WNi2 in P6/mmm | HSE06 (remark: without LO-TO splitting) | highest optical phonon frequency at Γ 324 cm^-1
TaNbSi<sub>2</sub>C<sub>4</sub> in P3m1, -3% biaxial strain in the (10-10) plane | r2SCAN (remark: without LO-TO splitting) | highest optical phonon frequency at Γ 797 cm^-1
CaSnO<sub>2</sub>S in P4mm | SevenNet-l3i5 (machine-learned potential) (remark: without LO-TO splitting) | highest optical phonon frequency at Γ 518 cm^-1
CaPtAl in P4/nmm | HSE06 (remark: without LO-TO splitting) | highest optical phonon frequency at Γ 311 cm^-1
WAl<sub>5</sub> in R32, +3.6% uniaxial strain along [1-100] | r2SCAN (remark: without LO-TO splitting) | highest optical phonon frequency at Γ 414 cm^-1
AgHg<sub>2</sub>InSe<sub>4</sub> in I-42m, -1% biaxial strain in the (001) plane | rev-vdW-DF2 (remark: without LO-TO splitting) | highest optical phonon frequency at Γ 192 cm^-1
TaMo<sub>2</sub> in P4/mmm | PBEsol (remark: without LO-TO splitting) | highest optical phonon frequency at Γ 258 cm^-1
BaCuAlSi<sub>2</sub> in I-4m2, +1.6% uniaxial strain along [001] | LDA (remark: without LO-TO splitting) | highest optical phonon frequency at Γ 365 cm^-1
RbRhS<sub>2</sub> in R-3m | SevenNet-0 (machine-learned potential) (remark: without LO-TO splitting) | highest optical phonon frequency at Γ 286 cm^-1
ordered Ta<sub>0.4</sub>Nb<sub>0.6</sub> in Fmmm | HSE06 (remark: without LO-TO splitting) | highest optical phonon frequency at Γ 166 cm^-1
PdSn in P6<sub>3</sub>/mmc | SG4 (remark: without LO-TO splitting) | highest optical phonon frequency at Γ 223 cm^-1
Sr<sub>2</sub>FeO<sub>2</sub>F<sub>2</sub> in I4/mmm | PBEsol (remark: without LO-TO splitting) | highest optical phonon frequency at Γ 480 cm^-1
HgTe in P3221 | HSE06 (remark: without LO-TO splitting) | highest optical phonon frequency at Γ 183 cm^-1 [measured: HgTe (zinc blende, F-43m): highest zone-centre phonon = 116 cm⁻¹ (film, 1.5 K, resonant Raman scattering)]
InGa<sub>4</sub>N<sub>3</sub>Sb<sub>2</sub> in R3m | SevenNet-l3i5 (machine-learned potential) (remark: without LO-TO splitting) | highest optical phonon frequency at Γ 543 cm^-1
KRbTe in F-43m | WC (remark: without LO-TO splitting) | highest optical phonon frequency at Γ 99 cm^-1
SrVF<sub>6</sub> in R-3m, +1% biaxial strain in the (11-20) plane | r2SCAN (remark: doubtful: the cells may differ in a second way, such as a distortion that only some of them made, so their differences needn't come from the stated change; without LO-TO splitting) | highest optical phonon frequency at Γ 634 cm^-1